First-principles data

compound, symmetry, case, method, V/N [Å³/atom], lab value
2H-SiC, P63mc, +2.4% uniaxial strain along [0001], DFT (LDA), 10.3, unstrained SiC (P63mc): volume = 10.34 Å³/atom (diffraction)
cubic Mg₂Si, "Fm-3m, No. 225", (110) in-plane biaxial strain of -1%, DFT (LDA), 20.1, unstrained Mg2Si (Fm-3m): volume = 21.34 Å³/atom (diffraction)
full-Heusler TiPd₂Sn, -, -, MACE-MPA-0 (machine-learned potential), 16.9, -
zinc blende GaSb, -, -, DFT (PBE), 30.0, -
rock salt SnSe, "Fm-3m, No. 225", -, DFT (PBEsol), 26.3, volume = 27.27 Å³/atom (diffraction)
diamond-cubic Ge, Fd-3m, -, DFT (PBE), 24.2, "volume = 22.64 Å³/atom (298 K, diffraction)"
cubic BAs, F-43m, +1.2% biaxial strain in the (110) plane, DFT (r2SCAN), 14.0, unstrained BAs (F-43m): volume = 13.63 Å³/atom (diffraction)
cubic ordered CuBr₀.₂₅Cl₀.₇₅, "P-43m, No. 215", -, PET-OMAD-S (machine-learned potential), 19.3, -
cubic W, "Im-3m, No. 229", -, PW91, 16.2, volume = 15.85 Å³/atom (diffraction)
orthorhombic ordered Zr₀.₅Ti₀.₅Si₂, "F222, No. 22", -, DFT (PBEsol), 15.1, -
Mo3ZrN4, P-6m2, -, optB88-vdW, 10.6, -
trigonal CaSn₂Sb₂, "P-3m1, No. 164", -, DFT (PBEsol), 30.9, -
rhombohedral KLaTe₂, "R-3m, No. 166", -, PBEsol+D3(BJ), 35.6, volume = 38.36 Å³/atom (diffraction)
CsCl-type RuAl, -, (001) in-plane biaxial strain of -2%, PET-OMAD-S (machine-learned potential), 12.9, unstrained RuAl (Pm-3m): volume = 13.39 Å³/atom (diffraction)
tetragonal In₂BPAs₂, "I-4m2, No. 119", -, SevenNet-0 (machine-learned potential), 22.1, -
YPt5, P6/mmm, -, PET-OMAD-S (machine-learned potential), 17.7, -
rhombohedral TaVWC₂, "R3m, No. 160", -, PET-OMat-S (machine-learned potential), 11.6, -
NaCaF3, Pm-3m, -, PET-OMat-S (machine-learned potential), 17.4, -
rhombohedral CaCN₂, "R-3m, No. 166", (0001) in-plane biaxial strain of +0.8%, PET-OMAD-S (machine-learned potential), 14.4, unstrained CaCN2 (R-3m): volume = 14.54 Å³/atom (diffraction)
face-centered cubic Pt, -, external pressure of 20 GPa, SevenNet-0 (machine-learned potential), 14.7, Pt (Fm-3m) at ambient pressure: volume = 15.09 Å³/atom (diffraction)
tetragonal SnZnS₂, "P-4m2, No. 115", -, PET-OMat-S (machine-learned potential), 26.5, -
hexagonal La2O3, P-3m1, at 2 GPa, DFT (LDA), 15.3, La2O3 (Ia-3) at ambient pressure: volume = 18.62 Å³/atom (diffraction)
rock salt NaI, -, -, DFT (PBE), 34.9, volume = 33.90 Å³/atom (diffraction)
MgSc2C2, P-3m1, -, DFT (r2SCAN), 13.4, -